At the MACE-MPA-0 (machine-learned potential) level, Sb2Al3PAs4 in Imm2 (remark: without LO-TO splitting) shows a maximum zone-center phonon frequency (no LO-TO splitting) of 374 cm-1.

At the SevenNet-0 (machine-learned potential) level, rhombohedral Sc4AuNi2Zn in R-3m (remark: without LO-TO splitting) shows a maximum zone-center phonon frequency (no LO-TO splitting) of 192 cm-1.

According to MACE-MPA-0+D3(BJ) (machine-learned potential), rhombohedral Pb2Be2S3Se in R3m (remark: doubtful: it relaxed to a cell whose proportions differ from the given one's by over 8%; without LO-TO splitting) has a maximum zone-center phonon frequency (no LO-TO splitting) of 500 cm-1.

According to PBEsol, orthorhombic ZrCoSi3 in Cmmm (remark: without LO-TO splitting) has a maximum zone-center phonon frequency (no LO-TO splitting) of 518 cm-1.

According to PBEsol, monoclinic Ag4Sn in C2/m (remark: without LO-TO splitting) has a maximum zone-center phonon frequency (no LO-TO splitting) of 143 cm-1.

According to MACE-MPA-0 (machine-learned potential), tetragonal Fe4MnGa5 in P4/mmm (remark: without LO-TO splitting) has a maximum zone-center phonon frequency (no LO-TO splitting) of 222 cm-1.

At the PBEsol level, Ag2Ni in P-3m1 (remark: without LO-TO splitting) shows a maximum zone-center phonon frequency (no LO-TO splitting) of 229 cm-1.

At the PET-OMat-S (machine-learned potential) level, tetragonal Ca2BiI in P4/mmm (remark: without LO-TO splitting) shows a maximum zone-center phonon frequency (no LO-TO splitting) of 160 cm-1.

According to PET-OMat-S (machine-learned potential), tetragonal YPt2Ni in P4/mmm (remark: without LO-TO splitting) has a maximum zone-center phonon frequency (no LO-TO splitting) of 207 cm-1.

According to MACE-MPA-0 (machine-learned potential), orthorhombic TiFe3PtNi in Amm2 (remark: without LO-TO splitting) has a maximum zone-center phonon frequency (no LO-TO splitting) of 272 cm-1.

At the r2SCAN+D3(BJ) level, rhombohedral Cu2TeBr6 in R-3 (remark: without LO-TO splitting) shows a maximum zone-center phonon frequency (no LO-TO splitting) of 204 cm-1.

According to SevenNet-0 (machine-learned potential), Sr2Ca2Sb2Se in I4/mmm (remark: without LO-TO splitting) has a maximum zone-center phonon frequency (no LO-TO splitting) of 329 cm-1.

At the PBEsol level, tetragonal Zr3Fe2Co in P4/mmm (remark: without LO-TO splitting) shows a maximum zone-center phonon frequency (no LO-TO splitting) of 237 cm-1.

At the PET-MAD-S 1.6 (machine-learned potential) level, cubic RbBaHgBi in F-43m (remark: without LO-TO splitting) shows a maximum zone-center phonon frequency (no LO-TO splitting) of 88 cm-1.

As measured, Cl (Cmce) at ambient pressure has a highest zone-centre phonon of 539 cm⁻¹ (Raman spectroscopy). At the rev-vdW-DF2 level, Cl in Cmce (at 3 GPa) (remark: without LO-TO splitting) shows a maximum zone-center phonon frequency (no LO-TO splitting) of 447 cm-1.

According to rVV10, monoclinic C10H8As3O6Ta in C2 (remark: without LO-TO splitting) has a maximum zone-center phonon frequency (no LO-TO splitting) of 3110 cm-1.

At the MACE-MPA-0 (machine-learned potential) level, VRhAu in I4mm (remark: without LO-TO splitting) shows a maximum zone-center phonon frequency (no LO-TO splitting) of 201 cm-1.

At the MACE-MPA-0 (machine-learned potential) level, rhombohedral Y6RuO12 in R-3 (remark: without LO-TO splitting) shows a maximum zone-center phonon frequency (no LO-TO splitting) of 634 cm-1.

According to SevenNet-l3i5 (machine-learned potential), Mg6Rh4ZnCdSi4 in Cm (remark: without LO-TO splitting) has a maximum zone-center phonon frequency (no LO-TO splitting) of 308 cm-1.

According to HSE06, tetragonal TaCu2Al in P4/mmm (remark: without LO-TO splitting) has a maximum zone-center phonon frequency (no LO-TO splitting) of 282 cm-1.

As measured, CuGaS2 (chalcopyrite, I-42d) has a highest zone-centre phonon of 372 cm⁻¹ (Raman spectroscopy). At the WC level, CuAu-ordered copper gallium disulfide (remark: without LO-TO splitting) shows a maximum zone-center phonon frequency (no LO-TO splitting) of 345 cm-1.

At the PET-MAD-S 1.6 (machine-learned potential) level, orthorhombic TlAuSe in Cmcm (remark: without LO-TO splitting) shows a maximum zone-center phonon frequency (no LO-TO splitting) of 225 cm-1.

According to MACE-MPA-0 (machine-learned potential), orthorhombic La2Ni2Ag in Cmmm (remark: without LO-TO splitting) has a maximum zone-center phonon frequency (no LO-TO splitting) of 140 cm-1.

At the SevenNet-l3i5 (machine-learned potential) level, tetragonal SbTeO in I4/mmm (remark: without LO-TO splitting) shows a maximum zone-center phonon frequency (no LO-TO splitting) of 339 cm-1.

At the rVV10 level, rhombohedral PbZnTe2 in R3m ((0001)-plane biaxial strain: -1%) (remark: without LO-TO splitting) shows a maximum zone-center phonon frequency (no LO-TO splitting) of 193 cm-1.

According to PBEsol, trigonal RaSb2O6 in P-31m (remark: without LO-TO splitting) has a maximum zone-center phonon frequency (no LO-TO splitting) of 642 cm-1.

According to SevenNet-l3i5 (machine-learned potential), Ag2CuAl3 in P4/mmm (remark: doubtful: it relaxed to a cell whose proportions differ from the given one's by over 8%; without LO-TO splitting) has a maximum zone-center phonon frequency (no LO-TO splitting) of 232 cm-1.

At the PET-OMAD-S (machine-learned potential) level, PbHgSSe in P2/m (remark: without LO-TO splitting) shows a maximum zone-center phonon frequency (no LO-TO splitting) of 223 cm-1.

At the MACE-MPA-0 (machine-learned potential) level, rhombohedral La2PtNi3 in R-3m (remark: without LO-TO splitting) shows a maximum zone-center phonon frequency (no LO-TO splitting) of 202 cm-1.

According to PET-OMAD-S (machine-learned potential), orthorhombic Zr3AlS in Cmcm (remark: doubtful: it relaxed to a cell whose proportions differ from the given one's by over 8%; without LO-TO splitting) has a maximum zone-center phonon frequency (no LO-TO splitting) of 444 cm-1.

According to r2SCAN, Ni2AuIn4 in R-3m (remark: without LO-TO splitting) has a maximum zone-center phonon frequency (no LO-TO splitting) of 188 cm-1.

According to PET-MAD-S 1.6+D3(BJ) (machine-learned potential), AgAuI4 in C2/m (remark: without LO-TO splitting) has a maximum zone-center phonon frequency (no LO-TO splitting) of 188 cm-1.